First-principles data

formula & space group & case & theory & remark & result & experimental value \\
\hline
Ba₂ZrSnO₆ & P4/mmm, #123 & neutral Va_Ba center, 30-atom cell & DFT (PBEsol) & doubtful & net spin moment of the cell 0.424 μB; largest spin moment on one atom 0.044 μB & - \\
SrEuSi3Ge & Imm2 & - & DFT (r2SCAN) & - & density of states within about 0.4 eV of the Fermi level 0.921 states/eV per atom; spin polarisation near the Fermi level 72.82 %; largest spin moment on one atom 6.449 μB & - \\
ordered Ge₀.₅Sn₀.₅O₂ & C2, #5 & - & DFT (PBE) & - & computed band gap 2.51 eV & - \\
PbSb2O6 & P-31m & (11-20) surface, 10.8 Å film & DFT (r2SCAN) & - & electron affinity 4.82 eV & - \\
Ti₅CN₄ & R-3m, #166 & - & DFT (PBEsol) & - & density of states within about 0.4 eV of the Fermi level 0.373 states/eV per atom & - \\
Ag3Sb & Pmmn & (100) surface, 9.8 Å film & r2SCAN+D4 & - & work function 4.41 eV & - \\
ordered Mg₀.₅Cd₀.₅Se & P3m1, #156 & neutral Se_Mg center, 36-atom cell, from the pure elements & DFT (r2SCAN) & - & defect formation energy 4.74 eV & - \\
rhombohedral NaNbO₃ & R3c, #161 & (11-20) slab, 10.8 Å film & PBE0@PBE & - & computed smallest direct gap 5.220 eV & bulk NaNbO3 (Pbcm): smallest direct gap = 4.45 eV (295 K, spectroscopic ellipsometry) \\
anti-rutile Ti₂N & - & (100) slab, 5.0 Å film & DFT (PBE) & - & mean distance to the nearest neighbour 2.020 Å; distance between the film's outermost nuclei 3.742 Å; shortest distance between two atoms 1.976 Å & - \\
Ni₂Cu₃ & Immm, #71 & (001) slab, 6.3 Å film & DFT (PBEsol) & doubtful: it includes the strain energy of another functional's geometry & surface energy 3.12 J/m² & - \\
Co₃Ni₂Si₁₀ & C2/m, #12 & neutral Va_Si center (site 3 of 5), 45-atom cell, from the pure elements & AM05 & doubtful: it includes the strain energy of another functional's geometry & defect formation energy 1.93 eV & - \\
Mn₂Sb & P4/nmm, #129 & - & DFT (PBEsol) & not the ground state & density of states within about 0.2 eV of the Fermi level 0.990 states/eV per atom; spin polarisation near the Fermi level 1.77 %; largest spin moment on one atom 2.714 μB & ordered moment = 3.87 μB (for Mn, the larger of two Mn sites' moments, by neutron diffraction) \\
ZrSi₂N₄ & Fd-3m, #227 & - & SCAN & - & volume 10.0 Å³ per atom & - \\
Li₂RhPtGa₄ & R-3m, #166 & - & PET-MAD-S 1.6 (machine-learned potential) & - & elastic constant C44 26.37 GPa & - \\
Zn2PI & P3m1 & (11-20) surface, 6.0 Å film & DFT (PBEsol) & - & mean distance to the nearest neighbour 2.357 Å; distance between the film's outermost nuclei 4.440 Å; shortest distance between two atoms 2.227 Å & - \\
Li₂Sr₂CTe & Pmn2₁, #31 & (100) slab, 6.2 Å film & PBE+D3(BJ) & - & electron affinity 1.90 eV & - \\